Task: estimate the HSE06 result for CsK2AsO4 in I-42m (uniaxially strained by -0.5% along [110]).
Answer: electron effective mass 0.43 m_e

Q: What does HSE06 give for molybdenum mononitride in P63/mmc (biaxial ε∥ = -0.5%, (11-20) plane)?
A: The atomic volume is 9.7 Å³ per atom.
In the lab, unstrained MoN (P63mc) shows a volume of 10.01 Å³/atom (diffraction).

Task: estimate the HSE06 result for Y2Ni4AlGe3 in P-4m2.
Answer: atomic volume 15.8 Å³ per atom

Q: What does WC give for AgInSeTe in R3m ((0001) plane strained biaxially by +2.4%, remaining dimensions unchanged) (remark: doubtful)?
A: The ⟨vF⟩ is 3.034 10⁵ m/s.